| compound | symmetry | system | experimental value | functional | calculated bandgap energy [eV] |
|---|---|---|---|---|---|
| BiTeCl | P6₃mc, #186 | - | band gap 0.77 eV (an absorption edge that doping may raise slightly, at 5 K, by infrared transmission, on thin flakes) | GW (G₀W₀@LDA) | 1.75 |
| Al₂Ga₂P₃As | Cm, #8 | ε_[001] = +0.5%, uniaxial | - | HSE06@PBE | 1.94 |